Computed values

* monoclinic SiGe3 (Cm, monoclinic): GFN1-xTB (tight binding) volume 23.7 Å3/atom
* ferroelectric LiNbO3 (R3c): MACE-MPA-0+D3(BJ) (machine-learned potential) volume 10.8 Å3/atom; vs lab value: volume = 10.62 Å³/atom (diffraction)
* hexagonal Eu9W4Pd intermetallic (P63/mmc, hexagonal): PBE+U volume 31.9 Å3/atom
* cubic calcium tantalum oxide (CaTaO3) (Pm-3m, cubic), +1.5% uniaxial strain along [110]: DFT-PBEsol volume 12.7 Å3/atom
* h-BN (P63/mmc), +1% biaxial strain in the (0001) plane: rev-vdW-DF2 volume 9.1 Å3/atom; vs lab value: unstrained BN (P63/mmc): volume = 9.04 Å³/atom (diffraction)
* GaAl2As2P (Cm), +3.6% uniaxial strain along [100]: DFT-PBE volume 23.1 Å3/atom
* rhombohedral PbSn intermetallic (R-3m, rhombohedral): DFT (LDA) volume 28.0 Å3/atom
* orthorhombic zirconium platinum germanide (ZrPtGe2) (Pmn21, orthorhombic): PET-OMAD-S (machine-learned potential) volume 17.3 Å3/atom
* trigonal hafnium zirconium titanium nitride (Hf2Zr3TiN6) (P3m1, trigonal): DFT-PBEsol volume 11.3 Å3/atom
* orthorhombic yttrium scandium indium nitride (YSc2InN4) (Pmm2, orthorhombic), +1.6% biaxial strain in the (001) plane: DFT-PBE volume 13.0 Å3/atom
* Sc3Al2N5 (I4/mmm): DFT (LDA) volume 10.0 Å3/atom
* orthorhombic BaO2 (barium dioxide) (Pnma, orthorhombic), at 4.5 GPa: DFT-PBE volume 16.0 Å3/atom; vs lab value: BaO2 (I4/mmm) at ambient pressure: volume = 16.33 Å³/atom (diffraction)